We ran PBEsol on InGaSe₃ (space group No. 155) (remark: doubtful) and found that its density of states within about 0.2 eV of the Fermi energy is 0.026 states/eV per atom.

When an atomically thin sheet of Sb₂Te₃ is calculated with PET-OMAD-S (machine-learned potential) (remark: without LO-TO splitting), the highest phonon wavenumber at q = 0 (without LO–TO splitting) is 173 cm^-1.

When an atomically thin sheet of C (uniaxial strain of +0.5% in the sheet plane, transverse to the shortest primitive vector) is calculated with PBE (remark: doubtful: the k-mesh, or the interpolation on it, may be too coarse; without LO-TO splitting), the highest phonon wavenumber at q = 0 (without LO–TO splitting) is 1578 cm^-1.

When a sheet of InGaS2 is calculated with PBE, the unit-cell edge length a is 3.769 angstrom, the mean NN distance is 2.463 angstrom, the out-of-plane distance between the outermost atoms is 4.947 angstrom, the shortest S–neighbor distance in the first coordination shell is 2.413 angstrom and the maximum first-shell bond length around sulfur is 2.513 angstrom.

We ran PBEsol on Ti₂CoCu (space group No. 123) and found that its density of states within about 0.2 eV of the Fermi energy is 1.277 states/eV per atom, its mean Fermi speed is 2.403 10⁵ m/s and its spin polarization ratio near the Fermi energy is -0.29 %.

We ran PBE+D3(BJ) on Mo₂SSe₃ (space group No. 156) and found that its heat of formation is -0.8 eV/atom.

When W₃MoS₈ (space group No. 187) is calculated with rev-vdW-DF2, the heat of formation is -1.0 eV/atom.

We ran WC on Na₂Zn₂CSe (space group No. 99) (uniaxial strain ε = -1.5% along [110]) and found that its calculated minimum direct band gap is 0.701 eV.

We ran PW91 on rock-salt ZrN (space group Fm-3m) (+1% uniaxial strain along [001]) and found that its volume per atom is 12 Å3/atom. As measured, unstrained ZrN (Fm-3m) has a volume of 11.99 Å³/atom (diffraction).

We ran PBEsol on Ag₃CdNiSe₄ (space group No. 215) (opposite spins on successive (001) layers) (remark: doubtful: it includes the strain energy of another functional's geometry) and found that its energy with respect to the ferromagnetically initialized state is -0.86 meV per Ni atom.

When Hg₃Sb (space group No. 25) (lattice parameters set to Ag₃Sb values) is calculated with PET-OMat-S (machine-learned potential), the incompressibility is 153 GPa.

When GaAs ((001) in-plane biaxial strain of -3%, no out-of-plane cell relaxation) is calculated with LDA, the lowest ω_opt(Γ) (< 0 if imaginary) is 289.0 cm^-1.

We ran HSE06@PBE on an atomically thin sheet of MoW₃Se₆Te₂ (uniaxial strain of -1% in the sheet plane, transverse to the shortest primitive vector) (remark: doubtful) and found that its ionization potential (IP) is 4.9 eV.

We ran PBE on Ag₄TiSe₂S₂ (space group No. 113) (remark: doubtful: it includes the strain energy of another functional's geometry) and found that its heat of formation is -0.4 eV/atom.

We ran rVV10 on InScSeTe₂ (space group No. 160) and found that its heat of formation is -0.8 eV/atom.

We ran LDA on TiReSe4 (space group P-6m2) (at 0.5 GPa) and found that its density of states within about 0.2 eV of the Fermi energy is 0.761 states/eV per atom and its largest single-site spin moment (m_max) is 0.000 μB.